{"formula": "In3Al5N8", "sg": "Pm", "case": "Zn substituting for In (site 1 of 3), 1 in 6", "xc": "GGA-PBE", "computed max. energy gap near EF [eV]": 1.837, "computed energy of the lowest unoccupied state relative to the highest occupied state [eV]": 0.000}
{"formula": "InGaS3", "sg": "C2/m", "case": "(110) surface, 11.0 Å film", "xc": "GGA-PBEsol", "computed direct band gap [eV]": 0.328, "experimental value": "bulk InGaS3 (P61): band gap = 2.73 eV (imaging spectroscopic ellipsometry)"}